Computed values

crystal  space group  case  measured  theory  remark  result
hafnium-doped wurtzite AlN (12.5% of the cation sites) with 4.17% compensating cation vacancies  -  relaxed lattice parameters and positions (zero stress), one Al₄₀Hf₆N₄₈ SQS, no configurational averaging  -  r²SCAN+rVV10  not checked against measurements  a 3.180 angstrom; cell length c 4.955 angstrom
YNi4Si  Cmmm  with the a axis shorter than b  -  DFT-PBEsol  -  lattice constant a 4.9958 angstrom; length of lattice vector b 8.0854 angstrom; cell length c 3.900 angstrom
Ta  Im-3m  under a constant hydrostatic pressure of 8 GPa  Ta (bcc, Im-3m) at ambient pressure: a = 3.3 Å (298 K)  DFT (r2SCAN)  -  lattice constant a 3.262 angstrom
Ca-Ta co-doped wurtzite AlN with 33.3% Ca and 16.7% Ta on the cation sites  -  relaxed lattice parameters and positions (zero stress), one Al₂₄Ca₁₆Ta₈N₄₈ SQS, no configurational averaging  -  r²SCAN+rVV10  not checked against measurements  a 3.422 angstrom; cell length c 5.104 angstrom
cation-codoped polar orthorhombic HfO₂ containing Y (6.25% of cation sites) and Nb (6.25% of cation sites)  -  (001) film, -2% epitaxial strain, one Hf₂₈Y₂Nb₂O₆₄ SQS supercell  -  DFT (LDA)  not checked against measurements  a 5.085 angstrom; unit-cell dimension along the b axis 4.889 angstrom; cell length c 5.083 angstrom
anatase TiO2 with 4 Al for Ti and 4 Sb for Ti in 8 formula units  -  lowest arrangement found, stress-free, space group P2/c, the ideal anatase cell's axes a ≤ b  -  r²SCAN+rVV10  not checked against measurements  lattice constant a 3.794 angstrom; length of lattice vector b 3.794 angstrom; unit-cell dimension c 9.428 angstrom; V_cell/Z 33.93 Å^3; largest deviation of α, β or γ from 90° 0.3 deg
cubic zinc-blende Al₀.₇₅Sc₀.₂₅N with 2.08% of the cations substituted by Gd  -  relaxed lattice parameters and positions (zero stress), one Al₃₅Sc₁₂GdN₄₈ SQS, no configurational averaging  -  DFT (LDA)  not checked against measurements  a 4.476 angstrom
Be-substituted wurtzite Al₀.₇₅Sc₀.₂₅N, 18.8% on cation sites, with 6.25% of N sites vacant to compensate  -  relaxed lattice parameters and positions (zero stress), one Al₂₇Sc₁₂Be₉N₄₅ SQS, no configurational averaging  -  hybrid DFT (HSE06)  not checked against measurements  a 3.245 angstrom; cell length c 4.799 angstrom
Zr-doped anatase TiO₂ (1 Zr replacing Ti per 8 f.u.)  -  stress-free P-42m crystal, ideal anatase frame, a no longer than b  -  r²SCAN+rVV10  not checked against measurements  lattice constant a 3.801 angstrom; length of lattice vector b 3.801 angstrom; unit-cell dimension c 9.701 angstrom; V_cell/Z 35.04 Å^3
intermetallic YCu  Pm-3m  -  a = 3.476 Å (CsCl type, 298 K)  RPBE  -  lattice constant a 3.522 angstrom
perovskite SrTiO3 with 2 La for Sr and 2 Ga for Ti in 8 formula units  -  one quasi-random cell, stress-free, space group Amm2, pseudocubic axes a ≤ b ≤ c  -  r²SCAN+rVV10  not checked against measurements; its symmetry isn't settled  lattice constant a 3.879 angstrom; length of lattice vector b 3.899 angstrom; unit-cell dimension c 3.899 angstrom; V_cell/Z 58.96 Å^3; mean angle subtended at a shared anion by adjacent octahedral cations 168.6 deg; largest deviation of α, β or γ from 90° 0.2 deg
ScRhSi₂ (scandium rhodium silicide)  Pnma  lattice constants ordered as b < a < c  a = 6.292, b = 4.025, c = 9.517 Å (diffraction, on the paper's own axes)  DFT (r2SCAN)  -  lattice constant a 6.309 angstrom; length of lattice vector b 4.023 angstrom; cell length c 9.522 angstrom
w-GaN:B with B at 16.7% of cation sites  -  (0001) film, -3% epitaxial strain, one Ga₄₀B₈N₄₈ SQS supercell  -  DFT (LDA)  not checked against measurements  a 2.957 angstrom; cell length c 5.077 angstrom
Zn-Si co-doped wurtzite AlN with 16.7% Zn and 16.7% Si on the cation sites  -  (0001) film, -3% epitaxial strain, one Al₃₂Zn₈Si₈N₄₈ SQS supercell  -  DFT (r2SCAN)  not checked against measurements  a 3.009 angstrom; cell length c 5.083 angstrom
rutile TiO2 with 2 Al for Ti and 1 O vacancy in 16 formula units  -  lowest arrangement found, (100) film at -1% biaxial strain, space group Cm, the ideal rutile cell's axes  -  r²SCAN+rVV10  not checked against measurements; the rutile cell can't hold a distortion that may lower it  lattice constant a 4.625 angstrom; length of lattice vector b 4.523 angstrom; unit-cell dimension c 2.911 angstrom; V_cell/Z 30.44 Å^3; largest deviation of α, β or γ from 90° 1.1 deg
halite-type AlN with scandium replacing 12.5% of the host cations  -  relaxed lattice parameters and positions (zero stress), one Al₄₂Sc₆N₄₈ SQS, no configurational averaging  -  DFT (LDA)  -  a 4.076 angstrom
rutile TiO2 with 1 Ba for Ti and 2 Ta for Ti in 8 formula units  -  lowest arrangement found, stress-free, space group Cm, the ideal rutile cell's axes a ≤ b  -  r²SCAN+rVV10  not checked against measurements; the rutile cell is probably only metastable; the rutile cell is partly reconstructed  lattice constant a 5.199 angstrom; length of lattice vector b 5.199 angstrom; unit-cell dimension c 3.085 angstrom; V_cell/Z 40.43 Å^3; largest deviation of α, β or γ from 90° 13.9 deg
polar orthorhombic (Pca21) ZrO2 with Si on 6.25% of the cation sites  -  stress-free, one quasi-random Zr30Si2O64 cell  -  DFT (LDA)  not checked against measurements  a 5.237 angstrom; unit-cell dimension along the b axis 5.004 angstrom; cell length c 5.011 angstrom
vacancy-compensated Gd-doped Pca2₁ HfO₂, Gd on 6.25% of cation sites and vacancies on 1.56% of O sites  -  (111) film, -1% epitaxial strain, one Hf₃₀Gd₂O₆₃ SQS supercell  -  DFT-PBEsol  not checked against measurements  a 5.219 angstrom; unit-cell dimension along the b axis 5.020 angstrom; cell length c 5.067 angstrom
wurtzite AlN in which Zn replaces 2.08% of the cations and O replaces 2.08% of the anions  -  relaxed lattice parameters and positions (zero stress), one Al₄₇ZnN₄₇O SQS, no configurational averaging  -  DFT-PBEsol  not checked against measurements  a 3.115 angstrom; cell length c 4.988 angstrom
anatase phase of TiO₂  -  (001) film clamped to the lattice of SrRuO3, space group P41212, the ideal anatase cell's axes a ≤ b  -  DFT-PBEsol  not checked against measurements  lattice constant a 3.900 angstrom; length of lattice vector b 3.900 angstrom; unit-cell dimension c 9.118 angstrom; V_cell/Z 34.67 Å^3
zincblende AlN containing substitutional Be (2.08 at.%, cation basis) and O (2.08 at.%, anion basis)  -  relaxed lattice parameters and positions (zero stress), one Al₄₇BeN₄₇O SQS, no configurational averaging  -  DFT (r2SCAN)  not checked against measurements  a 4.364 angstrom
AlN, layered hexagonal, buckling suppressed by constraint, Sc dopant on 37.5% of cation sites  -  relaxed lattice parameters and positions (zero stress), one Al₃₀Sc₁₈N₄₈ SQS, no configurational averaging  -  DFT-PBEsol  -  a 3.453 angstrom; cell length c 4.278 angstrom
GaN constrained to the flat-layered hexagonal structure with Sc (25% of total cations) segregated to every second cation layer along [0001]  -  fully relaxed Ga₃₆Sc₁₂N₄₈ supercell  -  r²SCAN+rVV10  -  a 3.425 angstrom; cell length c 4.537 angstrom